[r²SCAN] Ba2Bi3 (Immm), -2% biaxial strain in the (001) plane: theoretical band gap = 0.0 eV [experiment: unstrained Ba2Bi3 (Immm): band gap 0 eV (a metal, no gap)]
[r²SCAN] magnesium orthosilicate (Fd-3m, no. 227): theoretical band gap = 6.0 eV [experiment: Mg2SiO4 (forsterite, Pnma): band gap 8.7 eV (300 K, normal-incidence specular reflectance)]
[HSE06] Pt2ZnNb (P4/mmm, no. 123): theoretical band gap = 0.0 eV
[HSE06] corundum-type indium oxide (R-3c, no. 167), -1.5% (11-20) biaxial strain: theoretical band gap = 2.8 eV [experiment: unstrained In2O3 (corundum type, R-3c): band gap 3.0 eV (approximate)]
[HSE06] Cu5Ge (P2/m, no. 10): theoretical band gap = 0.0 eV
[GW (G₀W₀@HSE06)] In2CuLiTe3Se (Cm, no. 8): theoretical band gap = 1.2 eV
[HSE06] InBSb2 (P-4m2, no. 115), +1.6% [001] uniaxial strain, lateral dimensions fixed: theoretical band gap = 0.0 eV
[PBEsol] BaPdSn (P63/mmc), on the lattice of BaCuSn: theoretical band gap = 0.0 eV
[HSE12s] NbW (Fd-3m, no. 227), with the lattice vectors of TaNb: theoretical band gap = 0.0 eV
[HSE06] Y2ErAuZn2 (P-3m1): theoretical band gap = 0.0 eV
[HISS] PtZrS4 (Cm, no. 8) (remark: doubtful): theoretical band gap = 0.5 eV
[LDA] KCs2AsF6 (Fm-3m, no. 225): theoretical band gap = 4.5 eV
[r²SCAN] Ga2In2Ba (I4/mmm, no. 139), under biaxial strain of +3.6% in the (110) plane, other dimensions fixed: theoretical band gap = 0.0 eV
[HSE06] LaYIr2B2N2 (P4mm): theoretical band gap = 0.0 eV
[evGW0@r2SCAN] ordered MgSi0.5Ge0.5As2 (I-4, no. 82): theoretical band gap = 1.8 eV
[HISS] ordered Ga0.8Al0.2As0.6Sb0.4 (R3m, no. 160), under biaxial strain of +2.4% in the (10-10) plane, other dimensions fixed: theoretical band gap = 0.4 eV